First-principles data

| Compound | Space group | Method | Remark | Result | observed |
|---|---|---|---|---|---|
| orthorhombic Ir2Ca3Ge3 | Cmcm, No. 63 | DFT-r2SCAN | - | occupation n_5d per Ir atom 8.3; occupied Ir 5d band center relative to the Fermi level -2.67 eV; occupation n_4s per Ge atom 1.6; occupied Ge 4s band center relative to the Fermi level -8.71 eV; occupation n_4p per Ge atom 3.3; occupied Ge 4p band center relative to the Fermi level -2.85 eV | - |
| Suzuki-type Li6MgBr8 | Fm-3m | DFT-r2SCAN | - | electron density-of-states effective mass 0.35 m_0; effective density of states in the conduction band at room temperature 5.2e+18 per cm³; gap to the next-higher conduction band 0.75 eV; hole effective mass 1.7 m_0; hole DOS effective mass 9.1 m_0; effective DOS Nv (T = 300 K) 6.8e+20 per cm³ | - |
| tetragonal Pu3ScK4O12 | I4/m, No. 87 | r2SCAN+U | - | average Bader volume of K 17.5 Å3; average Bader volume of Sc 9.0 Å3; average Bader volume of Pu 13.8 Å3; average Bader volume of O 14.6 Å3 | - |
| triclinic GaHgF6 | P-1, No. 2 | DFT-HSE06 | - | theoretical minimum direct band gap 1.86 eV; theoretical Eg (with SOC) 1.73 eV | - |
| orthorhombic Pt3Co2V3 | Pmmm, No. 47 | DFT-r2SCAN | - | occupation n_3d per V atom 3.9; occupied V 3d band center relative to the Fermi level -2.06 eV; occupation n_3d per Co atom 7.8; occupied Co 3d band center relative to the Fermi level -2.24 eV; occupation n_5d per Pt atom 8.9; occupied Pt 5d band center relative to the Fermi level -4.41 eV | - |
| monoclinic NiTi2Si2 | C2/m, No. 12 | DFT-r2SCAN | - | shear modulus of elasticity 79.1 GPa; Young's modulus 206 GPa; Poisson's ratio 0.30; ρ_calc 5.06 g/cm3; inverse volume compressibility 171 GPa; universal elastic anisotropy (AU) 0.64 | - |
| tetragonal In2TeSe4 | I4/m, No. 87 | r2SCAN+rVV10 | - | occupied Te 5p band center relative to the valence band maximum -2.08 eV; occupation n_4p per Se atom 4.4; occupied Se 4p band center relative to the valence band maximum -2.35 eV | - |
| monoclinic Bi2K3CsO5 | Cm, No. 8 | r2SCAN + SOC | - | spin-splitting energy ΔE (VB) 15 meV; VB spin-splitting coefficient α 0.11 eV Å; conduction band spin-splitting energy 190 meV | - |
| orthorhombic KV2O7Se | Pnma, No. 62 | r2SCAN+U shifted to the HSE06 gap | - | static refractive index n(0) 1.90; electronic dielectric constant 3.62; optical constant n at 589 nm 1.96; long-wavelength birefringence 0.062; birefringence (λ = 589 nm) 0.077; νd 20 | - |
| rhombohedral Hf8C4N | R-3m, No. 166 | DFT-r2SCAN | - | free-carrier plasma energy without interband screening 2.62 eV; smallest principal value of unscreened ħω_p 2.32 eV; lowest plasmon excitation energy 20.54 eV; solar absorptance αs (opaque) 49 %; light transmittance τv of a 10 nm layer 30 %; hyperbolic bandwidth 0.00 eV | - |
| Mg4TaPd5 | P4/mmm | DFT-r2SCAN | - | average Bader volume of Mg 5.5 Å3; average Bader volume of Ta 14.8 Å3; average Bader volume of Pd 24.1 Å3 | - |
| orthorhombic Fe4Ac3SrO12 | Amm2, No. 38 | r2SCAN+U | - | occupation n_3d per Fe atom 5.6; occupied Fe 3d band center relative to the Fermi level -6.00 eV; occupation n_6d per Ac atom 1.1; occupied Ac 6d band center relative to the Fermi level -3.34 eV; occupation n_5f per Ac atom 0.4; occupied Ac 5f band center relative to the Fermi level -3.03 eV | - |
| orthorhombic NH4Al(CO3)(OH)2 | Pnma, No. 62 | r2SCAN+rVV10 shifted to the HSE06 gap | - | static refractive index n(0) 1.56; electronic dielectric constant 2.43; optical constant n at 589 nm 1.57; long-wavelength birefringence 0.115; birefringence (λ = 589 nm) 0.120; νd 78 | - |
| monoclinic Na3KRb2Br6 | C2/m, No. 12 | r2SCAN+rVV10 | - | hole mass along an axis tilted 16° from [10−1] 3.2 m_0; mh* along b 3.5 m_0; hole mass along an axis tilted 26° from [101] 3.6 m_0 | - |
| Sr2ErReO6 | Fm-3m | DFT-r2SCAN | - | elastic stiffness C11 308 GPa; elastic stiffness C12 90.3 GPa; elastic stiffness C44 47.3 GPa | - |
| monoclinic InMnTlBr4 | P21/m, No. 11 | r2SCAN+U+rVV10 | - | mean local plus induced spin moment per Mn atom 5 Bohr magnetons | - |
| orthorhombic PdCuRbF5 | Pnma, No. 62 | r2SCAN shifted to the HSE06 gap | - | static refractive index n(0) 1.66; electronic dielectric constant 2.77; optical constant n at 589 nm 1.71; long-wavelength birefringence 0.106; birefringence (λ = 589 nm) 0.121; νd 17 | - |
| tetragonal VLi2RbSe4 | I-42m, No. 121 | r2SCAN+rVV10 | - | me* 1.50 m_0 | - |
| cubic AlFeCrV | F-43m, No. 216 | DFT-r2SCAN | - | slope of ln(magnetic moment) vs. ln(volume) 2.18; inverse volume compressibility 162 GPa | - |
| hexagonal Al3PtSc3Si2 | P-62m, No. 189 | DFT-r2SCAN | - | elastic stiffness C11 204 GPa; elastic stiffness C12 68.6 GPa; elastic stiffness C13 77.3 GPa; elastic stiffness C33 222 GPa; elastic stiffness C44 103 GPa | - |
| tetragonal Cu2Si | I41/amd, No. 141 | DFT-r2SCAN | - | free-carrier plasma frequency 6.52 eV; √⟨v_F²⟩ 8.77 ×10⁵ m/s; ρ0λ product 10.9 ×10⁻¹⁶ Ω m²; plasma frequency along the direction where it is lowest 6.01 eV; Drude plasma energy (maximum over directions) 6.77 eV; product of bulk resistivity and mean free path (ρ0λ) along the optimal axis 10.2 ×10⁻¹⁶ Ω m² | - |
| orthorhombic AlBa2Ge3 | Pmm2, No. 25 | DFT-r2SCAN | - | volume-normalized absorption cross section of a small nanosphere in water (400–700 nm) 15 μm²/μm³; volume-normalized absorption cross section of a small nanosphere in water (700–1350 nm) 12 μm²/μm³ | - |
| cubic Ag3Pt | Pm-3m, No. 221 | DFT-r2SCAN | - | Vzz(Pt) 0.00 ×10²¹ V/m²; Vzz(Ag) 5.19 ×10²¹ V/m²; η of the EFG at Ag 0.00 | - |
| monoclinic CrCuBaTe3 | P21/m, No. 11 | r2SCAN+rVV10 shifted to the HSE06 gap | - | static refractive index n(0) 3.29; electronic dielectric constant 10.8; optical constant n at 589 nm 3.64; long-wavelength birefringence 0.396; birefringence (λ = 589 nm) 0.626; direct optical absorption onset E_onset at 1 μm⁻¹ 0.78 eV | - |
| La3Si3Cl2 | C2/m | r2SCAN+rVV10 | metallic, and in good metals electrons carry most of the heat | Pugh's ratio B/G 1.75; vl 4.98 km s⁻¹; transverse wave speed cT 2.84 km s⁻¹; average speed of sound 3.15 km s⁻¹; Debye temperature θD 320 K; minimum lattice contribution to the thermal conductivity 0.69 W m⁻¹ K⁻¹ | - |
| tetragonal Pt3Y2Ca | P4/mmm, No. 123 | DFT-r2SCAN | metallic, and in good metals electrons carry most of the heat | electronic thermal conductivity LσT at room temperature (Wiedemann–Franz) 87 W m⁻¹ K⁻¹; Pugh's ratio B/G 2.45; vl 3.74 km s⁻¹; transverse wave speed cT 1.92 km s⁻¹; average speed of sound 2.15 km s⁻¹; Debye temperature θD 232 K; minimum lattice contribution to the thermal conductivity 0.55 W m⁻¹ K⁻¹ | - |
| triclinic C12H8O3 | P-1, No. 2 | r2SCAN+rVV10 | - | volume per atom 9.2 Å^3/atom | volume 9.65 Å³/atom (120 K, diffraction) |
| triclinic Na5H7Se4O18 | P-1, No. 2 | DFT-r2SCAN | - | NN H–O separation 0.97 Å; NN Se–O separation 1.61 Å; NN Na–O separation 2.27 Å | - |
| Mg3NpN4 | I4/mmm | DFT-r2SCAN | - | maximum integrated spin magnetization within an atomic sphere 1.05 Bohr magnetons | - |
| cubic SnPd2Lu | Fm-3m, No. 225 | DFT-r2SCAN | - | bulk elastic modulus 128 GPa | - |
| hexagonal NbCuS2 | P63/mmc, No. 194 | DFT-HSE06 | - | theoretical band gap 0.50 eV | - |
| trigonal FeAsO4 | P3121, No. 152 | r2SCAN+U | - | me* 28.00 m_0 | - |